{"formula": "ordered Mg₀.₇₅Zn₀.₂₅O", "sg": "R-3m", "xc": "rigid-ion Morse (force field)", "atomic volume [Å³/atom]": 9.4}
{"formula": "NaCl-type LuBi", "case": "(001) facet, t_film = 15.3 Å", "xc": "vdW-DF-cx", "electron work function [eV]": 3.87}
{"formula": "alpha-GeSe", "case": "nanosheet, number of layers: 3", "measured": "GeSe (Pnma): electron affinity 4.27 eV (ionisation energy less the band gap)", "xc": "DFT (PBE)", "EA [eV]": 3.59}
{"formula": "WC-type NbN", "sg": "P-6m2", "case": "neutral N vacancy, 36-atom cell, N-rich", "xc": "DFT (PBEsol)", "E_f [eV]": 4.78}
{"formula": "α-quartz SiO₂", "case": "(0001) facet, t_film = 12.7 Å", "measured": "bulk SiO2 (P42/mnm): optical gap 8.75 eV (single crystal, 290 K, optical absorption threshold)", "xc": "HSEsol", "calculated lowest direct bandgap [eV]": 5.436}
{"formula": "FePt₄Ni₃", "sg": "P-4m2", "xc": "DFT (PBE)", "calculated band gap [eV]": 0.00}
{"formula": "WMoSeTe₃", "sg": "P-3m1", "xc": "PBE0@PBE", "remark": "doubtful: the step to a band edge, which was taken from another method's bands, may not hold here", "calculated largest gap near E_F [eV]": 1.436, "calculated gap between the highest occupied and lowest unoccupied levels [eV]": 1.436}
{"formula": "HfZrTiN3", "sg": "P3m1", "case": "(11-20) surface, 4.7 Å film", "xc": "optB88-vdW", "electron work function [eV]": 3.52}
{"formula": "ordered SnS₀.₅Se₁.₅", "sg": "Pm", "xc": "PBE+D3(BJ)", "atomic volume [Å³/atom]": 24.7}
{"formula": "KMnFeAs₂", "sg": "Cmme", "xc": "DFT (PBE)", "remark": "doubtful: it includes the strain energy of another functional's geometry", "formation energy from the elements [eV/atom]": -0.25}
{"formula": "Bi₃SbSeTe₅", "sg": "P1", "case": "Ti_Bi (next to 1 Se and 5 Te), sublattice concentration 1/9", "xc": "PBE+D3(BJ)", "unit cell dimension a [Å]": 4.310, "cell parameter along the b axis [Å]": 7.409, "c [Å]": 10.26, "mean dopant-site bond length (CN = 6) [Å]": 2.814, "ΔV_atom/V_atom [%]": -2.326}
{"formula": "ordered Si₀.₅Ge₀.₅O₂", "sg": "Cmmm", "case": "Pd_Ge, sublattice concentration 1/4", "xc": "DFT (PBE)", "unit cell dimension a [Å]": 6.144, "cell parameter along the b axis [Å]": 6.219, "c [Å]": 2.830, "mean dopant-site bond length (CN = 6) [Å]": 1.974, "ΔV_atom/V_atom [%]": 1.636}
{"formula": "CdZn2S2Se", "sg": "I-4m2", "case": "(100) surface, 5.9 Å film", "xc": "PBEsol+D3(BJ)", "ionization potential (IP) [eV]": 5.72}
{"formula": "PbSnSe₃", "case": "nanosheet", "xc": "DFT (PBE)", "DOS within ~0.4 eV of E_F [states/eV per atom]": 0.349}
{"formula": "Hf₃WO₈", "sg": "Cmmm", "case": "(100) facet, t_film = 10.2 Å", "xc": "DFT (PBE)", "mean nearest-neighbor separation [Å]": 1.993, "film thickness (nucleus to nucleus) [Å]": 9.528, "minimum nearest-neighbour distance [Å]": 1.896}
{"formula": "HfTiSSe₃", "sg": "Pm", "case": "nanosheet, number of layers: 1", "xc": "r2SCAN+rVV10", "remark": "doubtful: the gap is so narrow that the bands may be crossed or inverted", "calculated lowest direct bandgap [eV]": 0.100}